compound  space group  system  measured  functional  remark  volume [Å³ per atom]
rock-salt SnTe  Fm-3m  +2% biaxial strain in the (001) plane  unstrained SnTe (Fm-3m): volume 31.55 Å³/atom (diffraction)  PET-OMat-S (machine-learned potential)  -  34
orthorhombic tridymite (SiO2)  C2221  -  volume 15.08 Å³/atom (diffraction)  non-SCC DFTB (tight binding)  -  14
MoTaW₁₂  P-1  -  -  r2SCAN  -  16
MnCaO₂  R-3m  -  -  PET-OMat-S (machine-learned potential)  not the ground state  13
PdCaF₆  R-3  -  volume 14.18 Å³/atom (diffraction)  PET-MAD-S 1.6 (machine-learned potential)  doubtful: it relaxed to a cell whose proportions differ from the given one's by over 8%  14
CuAl₂  P-3m1  biaxial ε_∥ = -2%, (0001) plane  unstrained CuAl2 (I4/mcm): volume 14.96 Å³/atom (diffraction)  LDA  -  13
SnGa₂CdO₆  P-6m2  -  -  PBEsol  -  13
Sn₃Ge₄C  P3m1  -  -  SevenNet-0 (machine-learned potential)  doubtful: it relaxed to a cell whose proportions differ from the given one's by over 8%  24
W₂Nb₂ZrHf  Pmma  -  -  PET-OMAD-S (machine-learned potential)  -  19
Hf3NbO8  P-4m2  -1.6% biaxial strain in the (110) plane  -  PBE  -  11
Al₂InBSb₄  R3m  -  -  r2SCAN+D3(BJ)-ATM  -  28
Nb₂TaCN₂  P-6m2  -  -  r2SCAN  -  11
MoZrSi₂  R-3m  -  -  LDA  -  17
ZnGeN₂  P-6m2  -  ZnGeN2 (Pna21): volume 11.40 Å³/atom (diffraction)  LDA  -  12
Ge₃Si  P-4m2  +2% axial strain in the [001] direction  -  PBE  -  23
SnGe₄STe₄  R3m  biaxial ε_∥ = -1.5%, (11-20) plane  -  rev-vdW-DF2  -  26
K  Im-3m  -  volume 75.62 Å³/atom (diffraction)  AM05  -  64
CsRbMg2Br6  P-6m2  -  -  LDA  -  30
ZrHfSi₂O₈  I-4m2  biaxial ε_∥ = -3%, (001) plane  -  LDA  -  10
face-centered cubic Pt  -  pressure: 6 GPa  Pt (Fm-3m) at ambient pressure: volume 15.09 Å³/atom (diffraction)  revTPSS  -  15
Pb₆SeS₅  C2/m  biaxial ε_∥ = +0.75%, (010) plane  -  PBE  -  28
Zn₈S₃Se₅  R3m  -  -  LDA  -  20
Al₂BiLaO₆  Imm2  -  -  PBE  -  11
GeSi₂O₆  C222  +1% axial strain in the [100] direction  -  optB88-vdW  -  15
In₂SrAs₂  P6₃/mmc  -  -  MACE-MPA-0 (machine-learned potential)  -  29
NaCl-type LaN  -  -  volume 18.62 Å³/atom (diffraction)  r2SCAN  -  19
MoW₃Ta₂N₆  P3m1  biaxial ε_∥ = +3%, (11-20) plane  -  PBE  -  13
hcp Hf  P63/mmc  -  volume 22.38 Å³/atom (diffraction)  PET-OMat-S (machine-learned potential)  -  22
MnB₂  P6/mmm  biaxial ε_∥ = +1.6%, (0001) plane  unstrained MnB2 (P6/mmm): volume 7.93 Å³/atom (diffraction)  PBEsol  -  8
NbZr₂Hf₂N₅  I4/mmm  biaxial ε_∥ = +2%, (110) plane  -  r2SCAN  -  12
GaAuV₂  P4/mmm  -  -  PBEsol  doubtful  14
In5P3As2  Cm  -1% uniaxial strain along [001]  -  PBE  -  28